[PBEsol] O4 Os1 Sr1 Zn1 in I4mm, under an applied pressure of 1.5 GPa: volumetric strain = -0.988 %
[PBEsol] ordered InP0.5As0.25Sb0.25 in Cm: bulk modulus B = 56 GPa
[r²SCAN] Au3 In1 in P-6m2 (remark: doubtful: it includes the strain energy of another functional's geometry): formation energy per atom = 0.0 eV per atom
[SCAN] Al2 Mg1 S2 Se2 in R-3m: calculated band gap = 2.9 eV
[PBEsol] In6 La1 Li1 in P4/mmm, uniaxially strained by +3% along [110], zero transverse strain: calculated band gap = 0.0 eV
[LDA] ordered Ga1.5Al0.5O3 in Cm: hole eff. mass (directional harmonic avg.) = 3.182 m_0
[rSCAN] Fe3 Pt3 Sc1 Ta1 in P-4m2: mean density of states in a window of roughly ±0.2 eV centred on EF = 0.396 states/eV per atom, degree of spin polarisation around EF = -87.10 %, maximum spin magnetic moment on a single atom = 2.522 μ_B
[PET-OMat-S (machine-learned potential)] Ba1 Cu3 O4 in Cmmm, +1% biaxial strain parallel to (001): E_strain = 2.913 meV/atom, ⟨σ∥⟩ (tension positive) = 2.963 GPa
[MACE-MPA-0 (machine-learned potential)] PbMg5SeTe5 in P3m1 (remark: without LO-TO splitting): highest-frequency Γ mode without LO–TO splitting = 271 1/cm
[LDA] indium monosulfide in P-6m2 (remark: without LO-TO splitting): highest-frequency Γ mode without LO–TO splitting = 299 1/cm; vs measured: InS (Pnnm): highest zone-centre phonon 317.6 cm⁻¹ (single crystal, 300 K, Raman scattering)
[MACE-MPA-0 (machine-learned potential)] Ni4 Pb1 Si3 V4 in P-43m: isotropic aggregate VP = 5.547 km s⁻¹, vt (polycrystal) = 2.822 km s⁻¹, Debye temperature from elastic wave velocities = 383.8 K
[r²SCAN] ordered Zn0.5Cd0.5Se in P3m1: hole eff. mass (directional harmonic avg.) = 0.302 m_0
[PBE+D3(BJ)] Hf2SSe3 in P-3m1, -1% biaxial strain in the (0001) plane: E_strain = 2.328 meV/atom, ⟨σ∥⟩ (tension positive) = -1.545 GPa
[AM05] Al2 Ba1 Hf1 O6 in Imm2 (remark: doubtful: it includes the strain energy of another functional's geometry): formation energy per atom = -3.1 eV per atom
[PBE] Co7 Ge6 Hf4 in Im-3m: formation energy per atom = -0.6 eV per atom
[LDA] TaW3O8 in Pmmm: mean density of states in a window of roughly ±0.4 eV centred on EF = 0.394 states/eV per atom
[MACE-MPA-0+D3(BJ) (machine-learned potential)] ordered Zr0.5Ti0.5SSe in P3m1, -1.5% biaxial strain parallel to (0001) (remark: without LO-TO splitting): highest-frequency Γ mode without LO–TO splitting = 332 1/cm
[HSEsol] manganese sulfide in P63/mmc, cell parameters taken from MnSe: calculated Eg^dir = 3.035 eV, maximum spin magnetic moment on a single atom = 4.422 μ_B; vs measured: unstrained MnS (α, Fm-3m): ordered moment 5 μB (for Mn, 4.2 K)
[r²SCAN+D4] rhombohedral antimony selenide: lowest Γ-point phonon frequency excluding acoustic modes (imaginary reported as negative) = 49.92 1/cm
[rSCAN] rutile-type silica: calculated Eg^dir = 6.483 eV; vs measured: optical gap 8.75 eV (single crystal, 290 K, optical absorption threshold)
[PBEsol] β-NaS in P63/mmc, +3% biaxial strain in the (11-20) plane (remark: doubtful): hole eff. mass (directional harmonic avg.) = 0.861 m_0
[TPSS] ordered SnSe0.5Te0.5 in Amm2, +1.5% biaxial strain parallel to (001) (remark: doubtful): calculated Eg^dir = 0.481 eV
[PBE+D3(BJ)] Al2 Mg1 O6 Si1 in P-3m1, +3% biaxial strain parallel to (0001): lattice constant a = 2.989 Å, unit cell dimension c = 13.59 Å, calculated density = 3.196 g/cm^3, average nearest-neighbour interatomic distance = 1.824 Å, smallest first-neighbour distance of aluminum = 1.698 Å, maximum first-shell bond length around aluminum = 1.825 Å
[PBEsol] ordered Mg0.5Zn0.5SnO3 in R3, under an applied pressure of 2 GPa: volumetric strain = -1.245 %
[PBEsol+D3] Cd3Be3SSe5 in P3m1: me* = 0.15 m_0
[r²SCAN] GeSi3O8 in Immm (remark: without LO-TO splitting): highest-frequency Γ mode without LO–TO splitting = 938 1/cm
[PBE] Hg2SSe in P3m1: formation energy per atom = -0.2 eV per atom
[HSE06@PBE] bismuth selenobromide in Pnma, uniaxial [100] strain of -0.8%: calculated Eg^dir = 2.321 eV; vs measured: BiSeBr (Pnma): smallest direct gap 1.54 eV (film, room-temperature photoluminescence peak)
[PBE] HfZr2GeS8 in P-4m2: mean atomic volume = 21 Å³ per atom
[SevenNet-0 (machine-learned potential)] ordered ZnSe0.5Te0.5 in Pmn21: formation energy per atom = -0.6 eV per atom
[PBEsol] alpha-lithium metaborate, uniaxial [001] strain of -0.75%: E_strain = 0.181 meV/atom, uniaxial stress σ (positive in tension) = -0.301 GPa
[PBE] Al2 La1 O6 Y1 in Imm2, +1% biaxial strain parallel to (001): maximum first-shell bond length around oxygen = 1.969 Å, perpendicular strain ε⊥ along the (001) normal = -0.539 %